C6H8CoO4 (C2/c): theory against experiment

Volume
- calculated, r2SCAN+rVV10: 8.88 Å³/atom
- measured: 9.14 Å³/atom (120 K, diffraction)